When orthorhombic WMoTe₄ (space group Pmn2₁, #31) is calculated with PBE+D3(BJ), the atomic volume is 24.3 Å3/atom.

When GeHf3Sn2N8 (space group Pm) is calculated with PBE, the atomic volume is 15.9 Å3/atom.

Experiment gives ZnSe (F-43m) a volume of 22.76 Å³/atom (diffraction). When cubic ZnSe is calculated with PBE, the atomic volume is 23.6 Å3/atom.

When RhPtPb4 (space group I422) is calculated with LDA, the atomic volume is 21.9 Å3/atom.

We ran rev-vdW-DF2 on monoclinic AuTlI₄ (space group P2₁/c, #14) and found that its atomic volume is 40.3 Å3/atom.

When triclinic SnGeSi₈C₁₀ (space group P1, #1) is calculated with PET-MAD-S 1.6 (machine-learned potential), the atomic volume is 11.0 Å3/atom.

We ran PET-OMAD-S (machine-learned potential) on tetragonal YScInN₃ (space group I4mm, #107) and found that its atomic volume is 12.7 Å3/atom.

When cubic Zr₄C₃N (space group Pm3̄m, #221) is calculated with PBEsol, the atomic volume is 12.5 Å3/atom.